crystal, space group, case, functional, remark, result, experimental value
Nb2WS5Se, #8, -, rVV10, -, lowest optical phonon at the zone centre (negative if imaginary) 124.8 cm⁻¹, -
Ba3SiO, #62, "(001) surface plane, film thickness 14.8 Å", HSE06 hybrid DFT, -, calculated band gap 0.5 eV, "bulk Ba3SiO (orthorhombic inverse perovskite, Pnma): band gap = 0.62 eV (ceramic, 300 K, diffuse reflectance)"
Pt2NiAgCu8, P2/m, "neutral Cu vacancy (site 3 of 5), 24-atom cell, from the pure elements", PET-OMat-S (machine-learned potential), -, defect formation energy 1.4 eV, -
Mg5Zn, #155, "(10-10) surface plane, film thickness 4.6 Å", DFT (PBEsol), -, surface energy 0.8 J/m², -
ordered In0.5Ga0.5Te, -, "Zn incorporated on the In sublattice in a sheet, site fraction 1/9", r2SCAN+rVV10, doubtful: it includes the strain energy of another functional's geometry, substitution energy 0.9 eV, -
IrAl5, #140, "neutral interstitial Ir, Al-rich case, periodic cell with 48 atoms", PET-OMAD-S (machine-learned potential), -, defect formation energy 1.5 eV, -
TiBi4, P4/mcc, "(101) surface, 8.9 Å film", vdW-DF, "doubtful: the average over energy may be far from the value at the Fermi level itself, and can even change the other way", density of states within about 0.2 eV of the Fermi level 0.573 states/eV per atom, -
Ca2Pt4GaSi3, #115, "neutral H interstitial, 40-site supercell", r2SCAN meta-GGA, -, largest shift of a host atom 0.173 Å, -